Computed values

YbMg2Bi2 in P-3m1, trigonal / r²SCAN+rVV10 / atomic volume: 29.2 Å³ per atom; vs experiment: volume = 29.57 Å³/atom (173 K, diffraction)
Cr2VMoO8 in Imm2, orthorhombic / r²SCAN+U / atomic volume: 10.2 Å³ per atom
TlAl2AsO6 in P-3, trigonal / r²SCAN+rVV10 / atomic volume: 12.2 Å³ per atom
chromium antimony triselenide in Pnma, orthorhombic / r²SCAN / atomic volume: 24.2 Å³ per atom
Cs2TeBr2F4 in I4/mmm, tetragonal / r²SCAN / atomic volume: 31.7 Å³ per atom
GdMg6Pt3 in P-6m2, hexagonal / r²SCAN / atomic volume: 20.3 Å³ per atom
lanthanum vanadium trioxide in Imma, orthorhombic / r²SCAN+U / atomic volume: 12.1 Å³ per atom; vs experiment: LaVO3 (Pnma): volume = 12.11 Å³/atom (diffraction)
Fe(CN)2 in P-31m, trigonal / r²SCAN+rVV10 / atomic volume: 12.6 Å³ per atom
cubic YHO in F-43m / PBE / atomic volume: 12.4 Å³ per atom
Al3B2P3O12(PO4)2 in I-4 / r²SCAN / atomic volume: 12.7 Å³ per atom
SiI2 in P-3m1 / rev-vdW-DF2 / atomic volume: 34.0 Å³ per atom
Ti2SiO6 in Fdd2, orthorhombic / r²SCAN+U / atomic volume: 11.3 Å³ per atom
VCl2·2H2O in P21, monoclinic / r²SCAN+rVV10 / atomic volume: 12.7 Å³ per atom
actinium oxyfluoride in P4/nmm, tetragonal / r²SCAN / atomic volume: 17.9 Å³ per atom
Sr4Lu6O13 in P21/m, monoclinic / r²SCANh / atomic volume: 14.7 Å³ per atom
Li3YCl6 in R3 / r²SCAN / atomic volume: 21.7 Å³ per atom
Ti3TcN in Pm-3m, cubic / r²SCAN / atomic volume: 13.7 Å³ per atom
Ag3NbS4 in P-43m, cubic / r²SCAN+rVV10 / atomic volume: 26.8 Å³ per atom
K2CuO2 in Ibam / r²SCAN / atomic volume: 16.6 Å³ per atom
manganous fluoride in P-1, triclinic / r²SCAN+U / atomic volume: 13.3 Å³ per atom; vs experiment: MnF2 (P42/mnm): volume = 13.10 Å³/atom (diffraction)
ditellurium chloride in Pnma, orthorhombic / r²SCAN / atomic volume: 33.0 Å³ per atom
alpha-BaCu2Se2 / PBE / atomic volume: 22.1 Å³ per atom; vs experiment: volume = 21.78 Å³/atom (diffraction)
Ra2CrTaO6 in Fm-3m, cubic / HSE06 / atomic volume: 13.5 Å³ per atom
Rb3V3O8 in P-3m1, trigonal / r²SCAN / atomic volume: 15.7 Å³ per atom